According to vdW-DF2, filled skutterudite Fe4P12Pr has a single-crystal elastic constant C33 of 245 GPa, a single-crystal elastic constant C44 of 95.3 GPa and a single-crystal elastic constant C66 of 95.3 GPa.
Measurements on GdSi (Pnma) find a = 7.973, b = 3.858, c = 5.753 Å (diffraction, on the paper's own axes). According to vdW-DF-cx, GdSi (Pnma) has an a-axis length of 7.950 Å, a b of 3.839 Å and a unit-cell edge length c of 5.716 Å.
As measured, TaCl4 (C2/m) has a volume of 24.57 Å³/atom (diffraction). At the rVV10 level, TaCl4 (C2/m) shows a volume per atom of 24 Å3/atom.
Experiment gives Ag2KS4Sb (I-42m) a = 6.886, c = 8.438 Å (diffraction). At the r2SCAN level, Ag2KS4Sb (I-42m, no. 121) shows an a-axis length of 6.856 Å and a unit-cell edge length c of 8.645 Å.
According to vdW-DF3-opt2, NaBa2Cu3S5 (C2/m) has a calculated energy band gap of 0.4 eV.
At the r2SCAN+D3 level, cesium silver bismuth chloride double perovskite shows a bulk modulus K of 30 GPa.
According to vdW-DF-cx, Ca4LaO(BO3)3 (Cm) has an isotropic modulus of rigidity of 38.5 GPa, a polycrystalline elastic modulus E of 102 GPa, an isotropic transverse contraction ratio of 0.328, a single-crystal elastic constant C11 of 152 GPa, a single-crystal elastic constant C12 of 65.9 GPa and a single-crystal elastic constant C13 of 83.0 GPa.
Experiment gives Mn2Sb (P4/nmm) a = 4.078, c = 6.557 Å (tetragonal Cu2Sb-type). At the B3LYP level, Cu2Sb-type dimanganese antimonide shows an a-axis length of 4.371 Å and a unit-cell edge length c of 6.559 Å.
As measured, Li2ZrO3 (C2/c) has a smallest direct gap of 5.5 eV (powder, UV-vis diffuse reflectance). At the HSE06+D3 level, m-lithium zirconate shows a calculated smallest direct gap of 5.59 eV.
As measured, CdSnAs2 (I-42d) has a transverse speed of sound of 2.06 km/s and a Debye temperature of 234 K (from data near 4 K, thermal conductivity). At the rVV10 level, chalcopyrite cadmium tin arsenide shows a sound velocity, longitudinal of 3.76 km s⁻¹, a shear wave velocity of 1.99 km s⁻¹ and a Debye characteristic temperature of 211 K.
At the SCAN level, rock-salt ytterbium arsenide shows a net magnetization of 0.0 μB/atom.
As measured, Fe2Mo3O8 (P63mc) has an optical gap of 1.0 eV (taken as a direct gap, at room temperature, from a Tauc plot of absorption, on a single crystal). At the BLYP level, kamiokite (Fe2Mo3O8) shows a calculated energy band gap of 0.0 eV.
At the r2SCAN0 level, BeAlSiO4(OH) (P21/c) shows an isotropic modulus of rigidity of 106 GPa, a polycrystalline elastic modulus E of 262 GPa, an isotropic transverse contraction ratio of 0.237, a single-crystal elastic constant C11 of 312 GPa, a single-crystal elastic constant C12 of 90.5 GPa and a single-crystal elastic constant C13 of 110 GPa.
As measured, NiSi3Y (Amm2) has a volume of 16.59 Å³/atom (diffraction). According to r2SCAN+D3, NiSi3Y (Cmmm, no. 65) has a volume per atom of 16 Å3/atom.
At the HSE06+D3 level, enargite-type copper thiophosphate shows a calculated energy band gap of 2.5 eV.
According to PBEsol, Ce3Ga3Ge2O10S3 (P-62c, no. 190) has a volume per atom of 15 Å3/atom.